Simulation summary

With optB88-vdW, we obtain for cubic plumbous fluoride (remark: without LO-TO splitting) a top optical phonon of 249 cm-1. Experiment gives PbF2 (Fm-3m) a highest zone-centre phonon of 257 cm⁻¹ (300 K, Raman scattering).